Computed values

As measured, SrSi2 (I41/amd) has a formation enthalpy of -120.9 kJ/mol, or -0.4177 eV/atom (298 K, Knudsen effusion mass spectrometry and weight loss). SrSi2 [Pmmn] was studied in r²SCAN, where its E<sub>f</sub> equals -0.36 eV per atom.

Within r2SCAN+rVV10, Br2 Co1 O1 Rb1 [Pbcm] is found to have an E<sub>f</sub> of -1.32 eV per atom.